With SCAN, we obtain for WZ AlAs a volume per atom of 22.9 Å³/atom. Experimentally, AlAs (F-43m) has a volume of 22.67 Å³/atom (diffraction).

Calculations on Ba$_2$TlNbO$_6$ (barium thallium niobium oxide) (space group I4/m) with SevenNet-0 (machine-learned potential) yield a volume per atom of 15.6 Å³/atom.

With HSE06, we obtain for the Ru-Zn-Al compound Ru$_2$ZnAl$_3$ (space group Cmmm) a volume per atom of 13.5 Å³/atom.

Calculations on Zr$_3$STe$_5$ (space group P3m1) with r²SCAN+rVV10 yield a volume per atom of 29.6 Å³/atom.

Calculations on the Ti-Pd compound TiPd$_2$ (space group I4/mmm) (+3% [100] uniaxial strain) with PBEsol yield a volume per atom of 14.8 Å³/atom.

With r²SCAN+D3(BJ), we obtain for SrRuTeO$_6$ (space group P312) (pressure: 10 GPa) a volume per atom of 12.8 Å³/atom.

With N12, we obtain for Cu$_2$Ga$_2$STe$_3$ (space group C2) (biaxial ε$_∥$ = +1%, (001) plane) a volume per atom of 24.9 Å³/atom.

Calculations on AgGa$_2$Ge (silver gallium germanide) (space group P4/mmm) with PBEsol yield a volume per atom of 17.6 Å³/atom.